In experiments on undoped LiMgN (alloy, Fm-3m), the band gap is 3.3 eV. According to DFT (PBEsol), Cd substituting for Li in LiMgN [F-43m] (1 in 16) has a calculated widest gap in the density of states around E_F of 1.831 eV and a calculated HOMO-LUMO gap of 0.000 eV.
According to DFT (PBEsol), O substituting for P (site 4 of 5) in Ga5AlP5As [P1] (1 in 10) has a calculated widest gap in the density of states around E_F of 0.348 eV and a calculated HOMO-LUMO gap of 0.000 eV.
At the hybrid DFT (HSE06) level, Ge substituting for B (GeB) in tetragonal Ga₂AlBN₄ [P-42m] (site fraction 1/4) (remark: doubtful: the cell isn't fully relaxed) shows a calculated widest gap in the density of states around E_F of 3.795 eV and a calculated HOMO-LUMO gap of 0.000 eV.
According to hybrid DFT (HSE06), a neutral H interstitial (Hᵢ) in antifluorite Rb₂O (cell size N_atoms = 24) (remark: doubtful: the moment doesn't fit the electron count, so bands are partly filled on this k-mesh) has a calculated widest gap in the density of states around E_F of 1.896 eV, a calculated HOMO-LUMO gap of 0.000 eV, a net μ_spin per cell of 0.750 μB and a largest local spin magnetic moment μ_spin of 0.036 μB.
According to hybrid DFT (HSE06), monoclinic Sc₄GaAl₃N₈ [Cm] has a calculated widest gap in the density of states around E_F of 3.810 eV and a calculated HOMO-LUMO gap of 3.810 eV.
According to DFT (PBEsol), Cl substituting for Br (ClBr) in trigonal Cs₂LiIrBr₆ [P-3m1] (site fraction 1/18) has a calculated widest gap in the density of states around E_F of 1.622 eV and a calculated HOMO-LUMO gap of 1.622 eV.
At the AM05 level, Cd substituting for Al in InGa2AlP4 [I-4] (1 in 4) shows a calculated widest gap in the density of states around E_F of 1.468 eV and a calculated HOMO-LUMO gap of 0.000 eV.
According to mBEEF, Mg substituting for Na (MgNa) in monoclinic K₂NaInBr₄ [P2/m] (site fraction 1/4) has a calculated widest gap in the density of states around E_F of 3.016 eV and a calculated HOMO-LUMO gap of 0.000 eV.